Simulation summary

Calculations on Cs₇LiPt₄Br₈Cl₁₆ (Cmm2) with r2SCAN yield a shear modulus of elasticity of 6 GPa and a Young's modulus E of 15 GPa.
With HSE06, we obtain for Tl₂ThBr₆ (C2/c) a theoretical band-gap energy of 4.1 eV.
Calculations on Cs₂CaH₂F₂ (I4/mmm) with PBEsol ΔSCF, scaled to measurement yield a lowest Ce³⁺ 4f–5d absorption energy of 3.31 eV and a 5d-to-4f radiative transition energy of trivalent cerium of 3.07 eV.
With r2SCAN, we obtain for Ba₂LuH₃O₂ (Cccm) a shear modulus of elasticity of 40 GPa and a Young's modulus E of 97 GPa.
Calculations on Pd3Se8 (P1) with r2SCAN yield a shear modulus of elasticity of 14 GPa and a Young's modulus E of 35 GPa.
With r2SCAN, we obtain for Sc₃V₁₁C₁₂ (P-1) an average volume per atom of 10 Å3/atom.
With HSEsol, we obtain for AgInSeS (I2₁2₁2₁) an average volume per atom of 25 Å3/atom.
Calculations on CsRh₄Ge₃ (P4/mmm) with r2SCAN+rVV10 yield a density of 7.56 g cm⁻³, a formation energy with respect to competing phases of 47 meV/atom, a cohesive energy per atom of 4.97 eV/atom and a D(EF) of 0.24 per eV per atom.
Calculations on the (110) surface of LiRhAl2 (Fm-3m) with r2SCAN yield a work function φ of 4.2 eV.
Calculations on Ag₅Hf₂F₁₃ (C2/m) with r2SCAN+rVV10 yield a B0 of 58 GPa.
Calculations on SrLa₂IrO₆ (P2₁/c) with r2SCAN yield a density of 7.43 g cm⁻³, a formation energy with respect to competing phases of 75 meV/atom and a cohesive energy per atom of 6.08 eV/atom.
Calculations on AcTaO₄ (I4₁/a) with r2SCAN yield an average volume per atom of 15 Å3/atom.
With r2SCAN, we obtain for La₂GeSe (I4₁/amd) a density of 5.97 g cm⁻³, a formation energy with respect to competing phases of -20 meV/atom, a cohesive energy per atom of 5.26 eV/atom and a D(EF) of 0.15 per eV per atom.
Calculations on BiMg₂ScMo₆O₂₄ (Pc) with r2SCAN yield a B0 of 22 GPa.
Calculations on Ca₈O₇(O₂) (Immm) with r2SCAN+rVV10 yield a shear modulus of elasticity of 38 GPa and a Young's modulus E of 102 GPa.
Calculations on B2 NiAl with r2SCAN, from the Fermi surface yield a mean plasma frequency of 7.34 eV.